Calculated properties

Within HSE06, cubic Cs2NaIrF6 (Fm-3m) is found to have a theoretical lowest direct bandgap of 4.51 eV.
Cs2Se (Fdd2) was studied in HSE06, where its theoretical lowest direct bandgap equals 3.05 eV.
rhombohedral La2SeCl2F2 (R-3m) was studied in HSE06, where its theoretical lowest direct bandgap equals 3.67 eV.
Within r2SCAN+U, tetragonal chromium difluoride (I4/mcm) is found to have a theoretical lowest direct bandgap of 3.46 eV.
Within r2SCAN+U, orthorhombic CoMnCrO4 (Imma) is found to have a theoretical lowest direct bandgap of 1.96 eV.
Within r2SCAN+rVV10, rhombohedral tin(II) chloride (R-3) is found to have a theoretical lowest direct bandgap of 3.16 eV. Experiment gives SnCl2 (Pnma) a band gap of 3.9 eV (300 K, diffuse reflectance).
Within r2SCAN, tetragonal FeW2O6 (P42/mnm) is found to have a theoretical lowest direct bandgap of 0.36 eV.
rhombohedral LiCuTe (R-3m) was studied in HSE06, where its theoretical lowest direct bandgap equals 2.27 eV.
Within r2SCANh, PbF2 (P63/mmc) is found to have a theoretical lowest direct bandgap of 5.57 eV, a mass per unit volume of 9.17 g/cm^3 and a decomposition energy ΔEd (compound minus competing phases) of 110 meV atom⁻¹. In experiments on PbF2 (CaF2 type, Fm-3m), the band gap is 5.0 eV (approximate). In experiments on PbF2 (phase not stated), the density is 8.24 g/cm³ (298 K).
NaSe (P63/mmc) was studied in HSE06, where its theoretical lowest direct bandgap equals 1.42 eV.
Within HSE06, SbNS2F6 (C2/m) is found to have a theoretical lowest direct bandgap of 3.45 eV.
orthorhombic BaBiO2Cl (Cmmm) was studied in HSE06, where its theoretical lowest direct bandgap equals 3.79 eV. As measured, BaBiO2Cl (Cmcm) has a band gap of 3.71 eV (powder, UV-vis diffuse reflectance).
trigonal K2ThF6 (P-31m) was studied in PBE0, where its theoretical lowest direct bandgap equals 9.31 eV, its mass per unit volume equals 3.75 g/cm^3 and its decomposition energy ΔEd (compound minus competing phases) equals 71 meV atom⁻¹. In experiments on K2ThF6 (hexagonal, P-62m), the density is 4910 kg/m³.
monoclinic Mg3OsH6 (Cm) was studied in HSE06, where its theoretical lowest direct bandgap equals 3.08 eV.
tetragonal thallium hexafluoroaluminate (I4/mmm) was studied in HSE06, where its theoretical lowest direct bandgap equals 4.44 eV.
orthorhombic barium monoxide (Cmcm) was studied in r2SCANh, where its theoretical lowest direct bandgap equals 4.00 eV, its mass per unit volume equals 5.79 g/cm^3 and its decomposition energy ΔEd (compound minus competing phases) equals 118 meV atom⁻¹. In experiments on BaO (Fm-3m), the density is 5.992 g/cm³. In experiments on BaO (NaCl type, Fm-3m), the smallest direct gap is 3.98 eV (single crystal, 2 K, direct gap at X point).
orthorhombic Tl2CdSnS4 (Pmma) was studied in HSE06, where its theoretical lowest direct bandgap equals 0.83 eV.
tetragonal TlAlSe2 (I-42d) was studied in HSEsol, where its theoretical lowest direct bandgap equals 2.77 eV, its mass per unit volume equals 5.93 g/cm^3 and its decomposition energy ΔEd (compound minus competing phases) equals 54 meV atom⁻¹.
Cu2O (I4/mmm) was studied in HSE06, where its theoretical lowest direct bandgap equals 2.77 eV, its mass per unit volume equals 5.62 g/cm^3 and its decomposition energy ΔEd (compound minus competing phases) equals 106 meV atom⁻¹. Experimentally, Cu2O (Pn-3m) has a density of 6 g/cm³ (293 to 298 K). Experimentally, Cu2O (cubic, Pn-3m) has a band gap of 2.17 eV (298 K).
trigonal Ba2Sr2Ta2O9 (P-3m1) was studied in HSE06, where its theoretical lowest direct bandgap equals 5.12 eV, its mass per unit volume equals 6.89 g/cm^3 and its decomposition energy ΔEd (compound minus competing phases) equals 31 meV atom⁻¹.
triclinic Fe3V3O10 (P1) was studied in r2SCAN+U, where its theoretical lowest direct bandgap equals 0.98 eV.
KH4F5 (I41/a) was studied in HSE06, where its theoretical lowest direct bandgap equals 10.05 eV.
Within HSE06, tetragonal MgGa2Te4 (I-4) is found to have a theoretical lowest direct bandgap of 2.37 eV.
tetragonal Ra2HgSe2 (P4/nmm) was studied in HSEsol, where its theoretical lowest direct bandgap equals 1.82 eV, its mass per unit volume equals 7.52 g/cm^3 and its decomposition energy ΔEd (compound minus competing phases) equals 84 meV atom⁻¹.
Ca3AlAs3 (Pnma) was studied in HSE06, where its theoretical lowest direct bandgap equals 1.33 eV.
Within HSE06, monoclinic RbB2F7 (C2) is found to have a theoretical lowest direct bandgap of 10.15 eV.
Within HSE06, NaCuS (P4/nmm) is found to have a theoretical lowest direct bandgap of 1.63 eV.
SiBr2F2 (Fmm2) was studied in HSE06, where its theoretical lowest direct bandgap equals 6.43 eV, its mass per unit volume equals 2.10 g/cm^3 and its decomposition energy ΔEd (compound minus competing phases) equals 21 meV atom⁻¹.
Within HSE06, tetragonal KNa2BP2 (I4/mmm) is found to have a theoretical lowest direct bandgap of 2.50 eV.
ScBe3As3 (R-3) was studied in r2SCAN, where its theoretical lowest direct bandgap equals 0.77 eV.
tetragonal BaCuTeF (P4/nmm) was studied in HSE06, where its theoretical lowest direct bandgap equals 1.90 eV. In experiments on BaCuTeF (P4/nmm), the band gap is 2.3 eV.
Within r2SCAN+U, RbVF4 (P4/mmm) is found to have a theoretical lowest direct bandgap of 1.75 eV.